Calculated properties

Calculations on Se_S (site 2 of 5) in ordered Mg0.2Cd0.4Zn0.4S in No. 160 (1 out of 20) with DFT (r2SCAN) yield a theoretical widest gap in the density of states around EF of 2.067 eV and a theoretical ε(lowest unoccupied) − ε(highest occupied) of 2.067 eV. Calculations on a sheet of Bi6Te6SeS2 with hybrid DFT (HSE06) yield an IP of 5.89 eV. Calculations on a sheet of orthorhombic GeS in Pnma (2 layers) with DFT (PBEsol) yield an electron affinity χ of 3.55 eV. Experimentally, GeS (Pnma) has an electron affinity of 4.11 eV (photoemission ionisation energy minus band gap). Calculations on L12 MnPt3 in Pm-3m with r2SCAN+rVV10 yield a magnetic moment of 1.15 μB per atom. Measurements on it find a saturation moment per atom of 1.01 μB. Calculations on SnSi2(010) surface in No. 44 (hydrogen-terminated film, 6.1 Å thick) with DFT (PBEsol) yield a γ (relative to bulk and molecular H2) of 0.315 J m-2. With hybrid DFT (HSE06), we obtain for Fe_Ti in rhombohedral BaTiO3 in No. 160 (1 out of 7) (remark: doubtful) a theoretical widest gap in the density of states around EF of 2.714 eV and a net spin magnetic moment per cell of 2 μB. As measured, BaTiO3 (P4mm) has a band gap of 3.2 eV (undoped). Calculations on the (11-20) surface of PdNi2 in P-3m1 (6.6 Å film) with MEAM (force field) yield a surface energy of 1.72 J m-2. With DFT (PBEsol), we obtain for a sheet of ordered As2Se0.5S2.5 a hole eff. mass (directional harmonic avg.) of 0.520 m0 and a ΔE_mix vs. isostructural 2D As2Se3 and 2D As2S3 of -5.565 meV per atom. With DFT (PBE), we obtain for Zr_Sc in YScTa2O8 in No. 3 (1 out of 4) a substitutional energy of 1.80 eV. With hybrid DFT (HSE06), we obtain for KScBr4(010) surface in No. 65 (thickness t = 10.6 Å) a theoretical band gap of 3.90 eV. Calculations on CdFeO2 in No. 98 with DFT (PBE) yield a D_calc of 6.108 g cm⁻³, a mean nearest-neighbour distance of 2.002 Å, a cell parameter a of 4.548 Å, a c lattice constant of 10.53 Å, an average distance d_avg from Fe to the 4 nearest atoms of 1.903 Å and an average distance d_avg from Cd to the 4 nearest atoms of 2.297 Å. Calculations on Ag substituting for Mg (site 2 of 2) in MgS in P63mc (1 in 16) with DFT (LDA) yield a cell parameter a of 3.954 Å, a c lattice constant of 12.96 Å, a doped-site bond distance d_avg, averaged over the 4 nearest neighbours of 2.458 Å and a ΔV/V (per-atom volumes) of 0.018 %. Calculations on ordered In0.5Ga0.5As0.75Sb0.125P0.125 in No. 6 with RPBE+D3 (remark: doubtful: it includes the strain energy of another functional's geometry) yield a ΔH_mix relative to In2Ga2As3Sb (R3m) and In2Ga2As3P (R3m) of 2.467 meV per atom. Calculations on a sheet of InBiPCl in R3m (3 layers) with hybrid DFT (HSE06) yield a theoretical band gap of 0.00 eV. Calculations on SnGe3AsS2Cl in No. 6 with rev-vdW-DF2 yield a cell parameter a of 4.707 Å, a b of 3.886 Å, a c lattice constant of 10.31 Å, a D_calc of 4.499 g cm⁻³, a mean nearest-neighbour distance of 2.502 Å and a β (conventional cell) of 90.89 degrees. With PET-OMat-S (machine-learned potential), we obtain for InGaAlSb3 in No. 156 an elastic constant C44 of 20.45 GPa, a Hill-averaged Poisson ratio of 0.274, an empirically predicted hardness HV of 3.402 GPa, a longitudinal acoustic velocity (polycrystalline average) of 3.822 km s⁻¹, a S-wave velocity of the polycrystalline material of 2.133 km s⁻¹ and a θD from elastic constants of 222.1 K. Calculations on a sheet of CuZnAsBr in No. 160 (2 layers thick) with DFT (LDA) yield a theoretical band gap of 0.00 eV. Calculations on BeAl2Ni3 in No. 164 with SevenNet-0 (machine-learned potential) yield a cell volume per atom of 11.1 Å³/atom. Calculations on W2S5O in No. 139 with DFT (r2SCAN) yield a theoretical band gap of 0.00 eV. With DFT (PBEsol), we obtain for P substituting for O in TiO2-II in Pbcn (1 in 16) a cell parameter a of 4.576 Å, a b of 5.854 Å, a c lattice constant of 4.990 Å, a doped-site bond distance d_avg, averaged over the 3 nearest neighbours of 2.212 Å and a ΔV/V (per-atom volumes) of 8.754 %. With DFT (LDA), we obtain for ScInAl4N6 in No. 8 (remark: doubtful: it includes the strain energy of another functional's geometry) an E_form of -1.70 eV atom⁻¹. With r2SCAN+D3(BJ), we obtain for a sheet of Mo2S3Te in Cm (2 layers) (remark: doubtful) an IP of 6.09 eV. With DFT (PBEsol), we obtain for Ge(0001) surface in No. 194 (thickness t = 5.0 Å) a mean nearest-neighbour distance of 2.815 Å, a film thickness measured between the outermost atomic centers of 2.240 Å and a closest atom–atom distance of 2.815 Å. With DFT (r2SCAN), we obtain for B20 MnSi(001) surface (thickness t = 11.2 Å) a theoretical band gap of 0.00 eV. When bulk MnSi (P213) is measured, the band gap is 0 eV (a metal, no gap).